First-principles data

According to vdW-DF-C09, ScGa<sub>2</sub>N<sub>3</sub> (Imm2) has a m<sub>e</sub>* of 0.30 m_0.
At the HSE06 level, VCr<sub>3</sub> (Immm) shows a ΔE<sub>f</sub> of 0.69 eV/atom.
According to MACE-MPA-0 (machine-learned potential), HfRuCoSi (F-43m) has a polycrystalline longitudinal sound velocity of 5.268 km/s, an aggregate shear-wave velocity V<sub>S</sub> of 2.416 km/s and a Debye temperature from elastic constants of 336.9 K.
At the MS2 level, LiGaC (F-43m) shows a calculated direct gap E<sub>g</sub>,dir of 1.791 eV.
According to GFN1-xTB (tight binding), SnSi<sub>7</sub> (Pmm2) has a volume per atom of 22.9 A^3/atom.
According to HSEsol+SOC, YCdIn<sub>2</sub> (C2/m) has a calculated energy gap of 0.00 eV.
According to r2SCAN, Sc<sub>2</sub>ZrAuCu<sub>2</sub>Al<sub>3</sub> (Amm2) has a volume per atom of 17.3 A^3/atom.
According to PBEsol, TiAu2Zn (P4/mmm) has a density ρ of 13.29 g/cc, an average nearest-neighbor distance of 2.741 Å, a length of lattice vector a of 2.987 Å, a c of 7.105 Å and an average distance from the Ti site to its 14 nearest neighbors of 2.960 Å.
According to PBEsol, SrPdZn<sub>3</sub> (I4mm) has a wavenumber of the lowest-lying optical phonon at the Brillouin zone centre (negative if imaginary) of 67.14 cm-1.
According to PET-OMat-S+D3(BJ) (machine-learned potential), GaAl4N5 (I4/m) has a wavenumber of the lowest-lying optical phonon at the Brillouin zone centre (negative if imaginary) of 232.3 cm-1, an orientation-averaged phonon thermal conductivity at 300 K of 27.93 W/m-K, a phonon thermal conductivity perpendicular to the c-axis at 300 K of 26.35 W/m-K, a κ<sub>L</sub> along the c axis at 300 K of 31.11 W/m-K and a Tr(κ<sub>L</sub>)/3 at 300 K with zero isotopic mass variance of 28.14 W/m-K.
According to v2-sregTM, ReFe<sub>2</sub>In (Fm-3m) has an average DOS within approximately ±0.2 eV of the Fermi level of 1.015 states/eV per atom, a Fermi-surface average of v<sub>F</sub> of 2.268 10⁵ m/s, a spin polarization P close to the Fermi level of 2.89 % and a largest atomic spin magnetic moment of 1.212 μ_B.
According to HSE06, MgSe (R3m) has a calculated energy gap of 3.63 eV. Experiment gives MgSe (zinc blende, F-43m) a band gap of 4.05 eV (300 K).
According to HSE06, VCo<sub>3</sub>S<sub>4</sub> (P-43m) has a ΔE<sub>f</sub> of -0.30 eV/atom.
According to OFR2, Nb<sub>2</sub>Pd (Fmmm) (under biaxial strain of +1% in the (100) plane, other dimensions fixed) has a calculated energy gap of 0.00 eV.
At the PBEsol level, LaYSeS (R3m) (remark: without LO-TO splitting) shows a top zone-centre optical mode of 296 cm-1.
At the LDA level, MoNb<sub>4</sub>N<sub>5</sub> (P-6m2) shows a ΔE<sub>f</sub> of -1.41 eV/atom.
At the PBEsol+SOC level, MnFe<sub>2</sub>Al (Fm-3m) (lattice fixed to that of MnFe<sub>2</sub>Ga) shows a total magnetic moment per atom of 1.23 μ_B/atom. Measurements on unstrained MnFe2Al (Fm-3m) find a saturation moment per atom of 0.295 μB (spontaneous magnetisation).
At the GW (G0W0 from HSE06) level, hexagonal Na<sub>3</sub>Sb (P6<sub>3</sub>/mmc) (at a pressure of 2 GPa) shows a calculated energy gap of 1.69 eV. In experiments on Na3Sb (hexagonal, Na3As type, P63/mmc), the band gap is 1.1 eV (n-type).
According to r2SCAN, GaAlBSb<sub>3</sub> (Cm) has a volume per atom of 25.5 A^3/atom.
At the HSE06 level, zinc-blende SiGe (F-43m) (-0.5% uniaxial strain along [110]) shows a calculated energy gap of 1.08 eV. Measurements on Si0.5Ge0.5 (alloy, amorphous) find an optical gap of 1.45 eV (film, hydrogenated a-Si,Ge:H, about 50 at.% Ge, glow discharge, Tauc plot).
According to SG4, TiTaGe<sub>2</sub> (Pmmm) has a ΔE<sub>f</sub> of -0.40 eV/atom.
According to r²SCAN+rVV10, NaAg<sub>2</sub>BiBrCl<sub>5</sub> (P1) (remark: doubtful: it includes the strain energy of another functional's geometry) has an enthalpy of mixing ΔH<sub>mix</sub> from the R3 end members NaAg<sub>2</sub>BiBr<sub>6</sub> and NaAg<sub>2</sub>BiCl<sub>6</sub> of 1.910 meV atom⁻¹.
According to PBEsol, Ti<sub>2</sub>WAl<sub>9</sub> (Fmmm) has a Debye temperature from elastic constants of 616.2 K.
According to M11, TlSb<sub>2</sub>O<sub>4</sub>Br (P4/mmm) has an optical absorption threshold at 10 per micron of 7.242 eV, a spectral reflectance at 589 nm of 11.34 %, a refractive index n (λ = 589 nm) of 2.015, an Im(ñ) at 589 nm of 0.000, a refractive index n (λ = 193 nm) of 2.412 and an Im(ñ) at 193 nm of 0.000.